{"compound": "samarium indium telluride (SmInTe2)", "space_group": "R-3m, rhombohedral", "method": "HSE06", "largest spin moment on one atom [μB]": 5.575}
{"compound": "manganese cadmium selenide (MnCdSe2)", "space_group": "P-6m2, hexagonal", "system": "superlattice with a 4 + 4 repeat", "method": "TASK", "remark": "not the ground state", "largest spin moment on one atom [μB]": 4.503}
{"compound": "CrSCl (chromium thiochloride)", "system": "2D form, parallel-stacked bilayer, Cl on top of Cl", "method": "HISS", "largest spin moment on one atom [μB]": 3.024}
{"compound": "intermetallic Hf4MnFe3", "space_group": "P4/mmm, tetragonal", "method": "BLYP", "largest spin moment on one atom [μB]": 0.000}
{"compound": "rutile-type cobalt difluoride", "expt.": "ordered moment 2.57 μB (for Co, at a low temperature)", "method": "TPSS", "largest spin moment on one atom [μB]": 2.720}
{"compound": "AmI3 (americium(III) iodide)", "space_group": "P63/m, hexagonal", "method": "PBEsol", "largest spin moment on one atom [μB]": 6.154}
{"compound": "Na2ZnFeF6", "space_group": "Amm2", "system": "2 + 2 superlattice", "method": "r2SCAN", "largest spin moment on one atom [μB]": 3.606}
{"compound": "Y3TiO", "space_group": "Pm-3m", "method": "PBEsol", "remark": "doubtful", "largest spin moment on one atom [μB]": 0.476}
{"compound": "Y2Co3RuSi4", "space_group": "P-4m2", "method": "HSE06", "remark": "doubtful", "largest spin moment on one atom [μB]": 0.793}
{"compound": "magnesium manganese molybdenum oxide (MgMnMo2O8)", "space_group": "P-1, triclinic", "system": "superlattice with a 2 + 2 repeat", "method": "HSE06", "remark": "not the ground state", "largest spin moment on one atom [μB]": 4.494}